Computed values

Crystal, Space group, System, Functional, Remark, Result, experimental value
PZT 50/50 (Pb2ZrTiO6), "Fm-3m, No. 225", -, DFT-PBEsol, -, mean electronic relative permittivity 7.639, "PbZr0.5Ti0.5O3 (perovskite, P4mm): electronic permittivity = 5.64 (film, spectroscopic ellipsometry)"
stannite copper cadmium tin selenide, -, "neutral tin interstitial (Sn_{i}), 32-atom host supercell, chemical potentials taken from the elemental phases", DFT-PBEsol, -, formation energy 1.80 eV, -
GeSi3C3Sn, "P3m1, No. 156", "substitutional lead impurity at the germanium site (PbGe), 1/4 substitution", DFT (LDA), doubtful, substitution energy 1.31 eV, -
magnesium sulfide (MgS), "P6_3mc, No. 186", "(10-10) facet, t_film = 7.0 Å", HSE06@PBE, -, calculated band gap 3.79 eV, -
MoSeTe, "P-6m2, No. 187", "substitutional phosphorus impurity at the selenium site (PSe), 1/8 substitution", DFT (LDA), doubtful: it includes the strain energy of another functional's geometry, substitution energy 0.97 eV, -
titanium molybdenum nitride TiMoN, "I-4m2, No. 119", -, PET-MAD-S 1.6 (machine-learned potential), -, formation energy -0.96 eV per atom, -
(11-20)-oriented GaAlNP surface, "P3m1, No. 156", t_film = 5.3 Å, RPBE, -, ionization potential 5.22 eV, -
TaSiC2, "R3m, No. 160", -, DFT-PBEsol, -, lattice constant a 3.191 Å; lattice constant c 16.57 Å; density 7.945 g/cm³; mean distance to the nearest neighbour 1.957 Å; shortest distance between two atoms 1.918 Å, -
B2 TiFe, -, "substitutional ruthenium impurity at the iron site (RuFe), 1/16 substitution", DFT-r2SCAN, doubtful: it includes the strain energy of another functional's geometry, substitution energy -1.05 eV, -
lithium tantalum niobium oxide Li2TaNbO6, "R3, No. 146", "neutral niobium vacancy (VNb), 40-atom host supercell, chemical potentials taken from the elemental phases", PET-OMat-S (machine-learned potential), -, formation energy 16.44 eV, -
In4Ga2P3Sb3, "Pmm2, No. 25", "substitutional germanium impurity at the antimony site (GeSb) (site 1 of 3), 1/6 substitution", DFT (LDA), doubtful, net spin moment of the cell 0.185 μB; largest spin moment on one atom 0.056 μB, -
ordered Ga0.5Al0.5As, "P3m1, No. 156", -, WC, -, calculated smallest direct gap 0.761 eV, -
WS3, P4/ncc, "sheet, 2 layers", DFT (LDA), -, ionization potential 6.02 eV, -
ordered Sb2Se1.5S1.5, -, nanosheet, PBE+D3, -, formation energy -0.18 eV per atom, -
(001)-oriented cubic zirconium nitride surface, -, t_film = 18.2 Å, optB88-vdW, -, work function 2.59 eV, ZrN (Fm-3m): work function = 3.9 eV
ordered PtGe0.5Si0.5, "P4mm, No. 99", "neutral platinum antisite on the germanium site (PtGe), 32 atoms/cell", DFT-PBEsol, -, mean outward shift of the defect site's first shell of neighbours 0.116 Å; largest shift of a host atom 0.238 Å, -
(110)-oriented zinc-blende gallium arsenide surface, -, t_film = 14.1 Å, HSE06@PBE, -, electron affinity 3.91 eV, "electron affinity = 4.07 eV (single crystal, (110) face, photoelectric threshold minus gap)"
ZnSiAsSb, -, "thin film exposing the (11-20) face, ~8 Å thick, indexed on the ordered crystal's axes, outermost As replaced by Bi", DFT-PBEsol, -, electron affinity 4.30 eV, -
zirconium platinum silicide ZrPtSi2, "Pmn2_1, No. 31", "(010) facet, t_film = 11.5 Å", DFT-PBE, -, surface energy 1.73 J/m², -
FeCoPtPdNi8, Pm, -, revPBE, doubtful: it includes the strain energy of another functional's geometry, formation energy -0.03 eV per atom, -
(11-20)-oriented hexagonal-diamond germanium surface, "P6_3/mmc, No. 194", "d_slab = 6.0 Å, hydrogen termination", DFT-HSE06, -, electron affinity 2.74 eV, -
Hf2GeSiO8, I-4, "N substituting for O (next to 1 Ge), 12.5% N", HSE06@PBE, -, calculated gap between filled and empty levels 2.818 eV; net spin moment of the cell 1 μB; largest spin moment on one atom 0.278 μB, -
indium gallium aluminum phosphide In2GaAlP4, "Cm, No. 8", "(010) facet, t_film = 10.0 Å", DFT-PBEsol, -, ionization potential 5.37 eV, -
tin disulfide (SnS2), "I-42d, No. 122", "(110) facet, t_film = 15.2 Å", DFT-PBE, -, electron affinity 5.15 eV, "SnS2 (P-3m1): electron affinity = 4.16 eV (single crystal, 300 K, slight surface contamination, possible band bending, XPS and IPES)"
MnFe2O4, I41/amd, "Sn substituting for Fe, 1 in 8", DFT-PBE, doubtful, net spin moment of the cell 9.996 μB, -
(11-20)-oriented intermetallic LuThAl6 surface, "P-6m2, No. 187", t_film = 15.7 Å, DFT-PBEsol, -, work function 3.84 eV, -
yttrium scandium aluminum nitride YScAl2N4, "R-3m, No. 166", -, vdW-DF-C09, -, calculated widest gap near the Fermi level 0.480 eV; calculated gap between filled and empty levels 0.480 eV, -
strontium hafnium titanium oxide Sr2HfTiO6, "Fm-3m, No. 225", -, DFT-PBEsol, -, formation energy -3.30 eV per atom, -
ordered W0.5Mo0.5N, "P3m1, No. 156", -, PET-OMat-S (machine-learned potential), -, bulk modulus 277 GPa, -
InGaSeTe, "P3m1, No. 156", "nanosheet, 2 layers thick", DFT-r2SCAN, doubtful, ionization potential 5.46 eV, -
yttrium oxide (Y2O3), "P-42_1c, No. 114", "(001) facet, t_film = 8.8 Å", DFT-PBEsol, -, electron affinity 1.66 eV, Y2O3 (Ia-3): electron affinity = 1.84 eV
TiTaAl4, Amm2, "(010) surface, 7.8 Å film", DFT-PBEsol, -, density of states within about 0.2 eV of the Fermi level 0.513 states/eV per atom, -